Simulation summary

* AgCu2Ti in I-4m2: PET-OMat-S (machine-learned potential) isotropic shear modulus μ (Hill approximation) 31.46 GPa, modulus of elasticity (Hill average) 87.09 GPa, elastic tensor component C11 139.6 GPa, elastic tensor component C12 125.5 GPa, elastic tensor component C13 112.9 GPa, elastic tensor component C33 147.4 GPa
* orthorhombic Mg5CdHfO8 in #71: DFT (PBEsol) isotropic shear modulus μ (Hill approximation) 79.30 GPa, modulus of elasticity (Hill average) 197.5 GPa, largest normal-mode wavenumber at the simulation cell's Brillouin-zone center 650.7 1/cm, ΔE_mix vs. Fm-3m Mg6HfO8 and Fm-3m Cd6HfO8 26.65 meV atom⁻¹, polycrystalline Poisson's ratio ν (Hill average) 0.245, longitudinal sound velocity vl (polycrystalline) 6.594 km/s
* HgInPSe in R3m: r2SCAN meta-GGA isotropic shear modulus μ (Hill approximation) 23.43 GPa, modulus of elasticity (Hill average) 62.00 GPa, elastic tensor component C11 92.04 GPa, elastic tensor component C12 38.64 GPa, elastic tensor component C13 38.44 GPa
* monoclinic Ge3Si6C in #8: GFN1-xTB (tight binding) isotropic shear modulus μ (Hill approximation) 40.49 GPa, modulus of elasticity (Hill average) 105.4 GPa, polycrystalline Poisson's ratio ν (Hill average) 0.302, Vickers hardness (empirical model) 6.114 GPa, longitudinal sound velocity vl (polycrystalline) 6.645 km/s
* orthorhombic SrPbHf2S4O2 in #44: r2SCAN meta-GGA isotropic shear modulus μ (Hill approximation) 39.84 GPa, modulus of elasticity (Hill average) 102.7 GPa, largest normal-mode wavenumber at the simulation cell's Brillouin-zone center 734.6 1/cm, polycrystalline Poisson's ratio ν (Hill average) 0.288, longitudinal sound velocity vl (polycrystalline) 4.535 km/s, polycrystalline transverse sound velocity 2.474 km/s
* triclinic InGaAlBAs2N2 in #1: DFT (PBEsol) isotropic shear modulus μ (Hill approximation) 39.63 GPa, modulus of elasticity (Hill average) 101.5 GPa, largest normal-mode wavenumber at the simulation cell's Brillouin-zone center 1162 1/cm, polycrystalline Poisson's ratio ν (Hill average) 0.281, longitudinal sound velocity vl (polycrystalline) 4.887 km/s, polycrystalline transverse sound velocity 2.699 km/s
* monoclinic Na2Li2Ca4SbAsP2 in #6: PET-MAD-S 1.6 (machine-learned potential) isotropic shear modulus μ (Hill approximation) 20.70 GPa, modulus of elasticity (Hill average) 52.34 GPa, largest normal-mode wavenumber at the simulation cell's Brillouin-zone center 320.5 1/cm, ΔE_mix vs. Pm NaLiCa2AsP and Pm NaLiCa2SbP 2.343 meV atom⁻¹, polycrystalline Poisson's ratio ν (Hill average) 0.264, longitudinal sound velocity vl (polycrystalline) 5.075 km/s
* tetragonal MgAg2GeS4 in #111: DFT (PBEsol) isotropic shear modulus μ (Hill approximation) 17.99 GPa, modulus of elasticity (Hill average) 49.41 GPa, elastic tensor component C11 79.53 GPa, elastic tensor component C12 58.55 GPa, elastic tensor component C13 56.78 GPa
* rhombohedral Tb2B in #166: SevenNet-l3i5 (machine-learned potential) (remark: doubtful: it relaxed to a cell whose proportions differ from the given one's by over 8%) isotropic shear modulus μ (Hill approximation) 10.60 GPa, modulus of elasticity (Hill average) 28.70 GPa, elastic tensor component C11 42.93 GPa, elastic tensor component C12 26.59 GPa, elastic tensor component C13 25.68 GPa, elastic tensor component C33 54.75 GPa
* orthorhombic MgSiPAs in #24: PET-OMAD-S (machine-learned potential) isotropic shear modulus μ (Hill approximation) 25.97 GPa, modulus of elasticity (Hill average) 68.87 GPa, polycrystalline Poisson's ratio ν (Hill average) 0.326, longitudinal sound velocity vl (polycrystalline) 5.799 km/s, polycrystalline transverse sound velocity 2.946 km/s, ΘD (elastic) 351.0 K
* triclinic BaSrAl4O8 in #1: DFT (PBEsol) isotropic shear modulus μ (Hill approximation) 41.29 GPa, modulus of elasticity (Hill average) 105.7 GPa, largest normal-mode wavenumber at the simulation cell's Brillouin-zone center 901.1 1/cm, polycrystalline Poisson's ratio ν (Hill average) 0.280, longitudinal sound velocity vl (polycrystalline) 5.935 km/s, polycrystalline transverse sound velocity 3.281 km/s
* monoclinic hafnium oxide in #14, at 4 GPa: PET-OMAD-S (machine-learned potential) isotropic shear modulus μ (Hill approximation) 107.7 GPa, modulus of elasticity (Hill average) 269.7 GPa, polycrystalline Poisson's ratio ν (Hill average) 0.253, longitudinal sound velocity vl (polycrystalline) 5.547 km/s, polycrystalline transverse sound velocity 3.192 km/s, ΘD (elastic) 474.2 K [measured: HfO2 (P21/c) at ambient pressure: shear modulus 109.2 GPa (powder, sonic resonance at room temperature), Young's modulus 283.6 GPa (powder, sonic resonance at room temperature), Debye temperature 484 K (polycrystal, from elastic constants, from sonic-resonance elastic moduli); HfO2 (phase not stated) at ambient pressure: Poisson's ratio 0.25 (bulk value)]